Computed values

formula  space group  system  method  remark  static ε_r  expt.
GaAlN2  P3m1  -  PBE  -  9.7  -
ilmenite cadmium metastannate  -  -  PBEsol  doubtful  12.4  -
wurtzite aluminum nitride  P6₃mc  (0001) biaxial strain, ε = +3%  r²SCAN+D4  -  8.7  unstrained AlN (wurtzite, P63mc): static permittivity 9.14 (quoted from earlier experiment)
tetragonal magnesium chloride  P4₂/mnm  (001) biaxial strain, ε = -1%  PBE  -  8.2  -
cubic Al₃InAs₄  P-43m  +0.5% [110] uniaxial strain  PBE  doubtful  13.2  -
hexagonal lithium nitride  P6/mmm  (0001) biaxial strain, ε = -1%  PBEsol  doubtful  10.7  unstrained Li3N (P6/mmm): static permittivity 6 (along c, infrared reflectivity)
orthorhombic germanium dioxide  Pnma  -  PBE  -  11.3  GeO2 (P42/mnm): static permittivity 14.5 (single crystal, in the basal plane, infrared reflectance)
orthorhombic sodium metasilicate  Cmc2₁  (010) biaxial strain, ε = +2%  PBEsol  -  5.9  -